Computed values

[r²SCAN+rVV10] TiReO5CN [Cm] (remark: without LO-TO splitting): highest optical phonon frequency at Γ = 2287 cm⁻¹
[r2SCAN meta-GGA] CuYS2 [Pnma]: formation energy per atom = -1.60 eV atom⁻¹
[r²SCAN+rVV10] Ga4Zn4Ca7 [Imm2]: magnetic moment per atom = 0.00 μB/atom
[r²SCAN+rVV10] MoWO6 [Pc]: volume = 12.9 Å³ per atom
[r²SCAN+rVV10] AlLi3As2 [Ibam]: volume = 17.6 Å³ per atom
[PET-OMat, quasi-harmonic to first order (on a structure that the potential relaxed and DFT didn't)] Mn2CoNiO6 [R3]: αL (directional avg., 300 K, ML potential) = 7.9 ppm/°C, MLIP-predicted mean CLTE, 300 K to 1000 K = 9.8 ppm/°C, average Grüneisen parameter at 300 K from a machine-learning potential = 1.23, axial thermal expansivity along a at T = 300 K using a machine-learned force field = 10.7 ppm/°C, αb (300 K, MLIP) = 10.7 ppm/°C, linear thermal expansion coefficient αc at 300 K calculated with a machine learning interatomic potential = 2.5 ppm/°C
[r²SCAN+rVV10, for the best-conducting or the mean polarisation] BiHgLi2 [Fm-3m]: photon energy at which the imaginary part of the interband dielectric function reaches 1 (highest-conductivity polarization or polarization average) = 0.43 eV
[r2SCAN meta-GGA] K3GeClF6 [P4/mbm]: volume = 17.5 Å³ per atom
[r²SCAN+rVV10] Tl3SbS3 [R3m]: conduction-band density of states effective mass = 1.96 m₀, lightest principal electron mass = 0.44 m₀, largest principal value of the conduction-band effective mass tensor = 0.55 m₀, energy separation to the next conduction band at the CBM = 0.79 eV, density of states effective mass of holes mdh = 1.30 m₀, effective hole mass mh* along the direction of smallest mass = 0.44 m₀ [lab value: electron mass = 0.12 m_e (10 K, from exciton line shapes in wavelength-modulated reflection), hole mass = 0.196 m_e (light holes, 10 K, from exciton line shapes in wavelength-modulated reflection)]
[r²SCAN with independent particles and HSE06's gap, where absorption reaches 1 per μm] Sn3Na4F10 [C2/c] (remark: by direct transitions alone, 0.43 eV above the indirect gap): absorption onset (α = 1 μm⁻¹) = 4.65 eV
[HSE06 hybrid DFT] InTlS2-II: calculated Eg^dir = 1.90 eV [lab value: InTlS2 (monoclinic layered, C2/c): smallest direct gap = 2.28 eV (300 K, optical measurements)]
[r²SCAN+rVV10] Pt2NiTa [Pmmn]: formation energy per atom = -0.70 eV atom⁻¹